Calculated properties

Calculations on Zn2GeSiSb3As [P1] with DFT-HSE06 yield a mean atomic volume of 26.5 Å³ per atom.
Measurements on NiSn (P63/mmc) find a volume of 18.18 Å³/atom (diffraction). Calculations on NiSn [P63/mmc] with DFT-r2SCAN yield a mean atomic volume of 17.0 Å³ per atom.
Calculations on IrIn₆ [P4/mmm] (under an applied pressure of 4 GPa) with HISS yield a mean atomic volume of 22.4 Å³ per atom.
With DFT-HSE06, we obtain for Nb3V2Ge [Cmmm] a mean atomic volume of 15.7 Å³ per atom.
With DFT-PBEsol, we obtain for YNiGe₂ [Amm2] a mean atomic volume of 19.7 Å³ per atom.
With DFT-HSE06, we obtain for VMo₂CrO₆ [R3] (under an applied pressure of 6 GPa) a mean atomic volume of 9.4 Å³ per atom.
Calculations on Bi₂AsSeS [C2/m] with PBEsol0 yield a mean atomic volume of 26.0 Å³ per atom.
With PET-MAD-S 1.6 (machine-learned potential), we obtain for CdZn₃S₂Se₂ [Pm] a mean atomic volume of 22.5 Å³ per atom.